Simulation summary

Task: estimate the r2SCAN+rVV10 result for Sc7Si2Te2 (Imm2).
Answer: volume per atom 22.0 A^3/atom

Q: What does DFT-r2SCAN give for Sc4Ti3O12 (P-1)?
A: The B0 is 188 GPa.

Q: What does DFT-HSE06 give for ZnAlSbTe (P3m1)?
A: The formation energy is -0.44 eV per atom.

Task: estimate the r2SCAN+rVV10 result for Cd4ZnTe5 (I-4).
Answer: mass density 5.77 g/cm3, energy above the lowest-energy combination of other phases 3 meV atom⁻¹ and atomization energy per atom 2.47 eV per atom

Task: estimate the strained cells' stresses (r2SCAN) result for Zn3SeS2 (Cc).
Answer: input longitudinal modulus for the AMSET calculation 119 GPa

Q: What does DFT-r2SCAN give for a MgVO3(110) slab (Cmcm)?
A: The specific surface energy is 1.00 J/m².

Q: What does r2SCANh give for Nd2Pd2O5 (P4_2/m)?
A: The mass density is 8.00 g/cm3 and the energy above the lowest-energy combination of other phases is -56 meV atom⁻¹.
In experiments on it, the density is 8.074 g/cm³ (X-ray density, X-ray powder diffraction).

Task: estimate the Boltzmann equation in r2SCAN+U result for CrVMoO7 (P-1).
Answer: off-diagonal share of the phonon thermal conductivity at room temperature in an r2SCAN+U BTE calculation 18.00 % and average phonon linewidth-to-frequency ratio at room temperature from the Boltzmann transport equation with r2SCAN+U 2.90 %

Task: estimate the DFT-r2SCAN result for η-TiNi3 (P6_3/mmc).
Answer: formation energy -0.47 eV per atom
In the lab, it shows a formation enthalpy of -140 kJ/mol (D024).

Task: estimate the DFT-r2SCAN result for Li2PdGe (F-43m).
Answer: transport spin polarisation Pt (negative for minority spin) 0.00 %, minimum directional plasma frequency 7.47 eV, largest plasma energy ħω_p along any direction 7.47 eV, ρλ product 8.4 10⁻¹⁶ Ω m², resistivity–mean free path product along the most favorable axis 8.4 10⁻¹⁶ Ω m² and (ρλ)_max (worst axis) 8.4 10⁻¹⁶ Ω m²

Q: What does Boltzmann equation in r2SCAN+U give for Na2MnO3 (C2/m) (remark: without scattering by spins)?
A: The r2SCAN+U Boltzmann-transport phonon thermal conductivity anisotropy factor (highest/lowest direction) at room temperature is 1.87, the lattice thermal conductivity along the least conductive direction at room temperature (BTE, r2SCAN+U) is 6.82 W/m-K and the isotropically averaged lattice contribution to the thermal conductivity at room temperature (DFT+U, r2SCAN functional) is 9.79 W/m-K.

Task: estimate the DFT-HSE06 result for AgCdAlTe3 (Cm).
Answer: theoretical lowest direct bandgap 1.33 eV

Q: What does linear response in r2SCAN give for VMoB2 (Amm2)?
A: The electron-phonon coupling parameter λel-ph is 0.43.

Q: What does Boltzmann equation in r2SCAN give for La3GaSe6 (Cmc2_1)?
A: The relative coherence contribution to the lattice thermal conductivity at room temperature (BTE, r2SCAN) is 8.49 %, the maximum-to-minimum directional phonon thermal conductivity ratio at room temperature from the r²SCAN functional is 1.32, the lowest directional κL at room temperature (r2SCAN) is 1.64 W/m-K, the mean relative phonon linewidth at room temperature (r2SCAN) is 1.4 % and the Tr(κL)/3 at room temperature from DFT (r2SCAN) and the Boltzmann transport equation is 1.92 W/m-K.

Task: estimate the the Boltzmann equation for a metal (r2SCAN, scaled by Ziman's formula, with PBEsol's spin-orbit correction) result for HfTiW4 (F-43m).
Answer: ρph(77 K) from Ziman's formula (r2SCAN, with any SOC correction) 1.54 micro-ohm cm

Task: estimate the r2SCAN+rVV10 result for CaTiSiO5 (C2/c).
Answer: volume per atom 11.4 A^3/atom
Experiment gives CaTiSiO5 (C2/c) a volume of 11.49 Å³/atom (diffraction).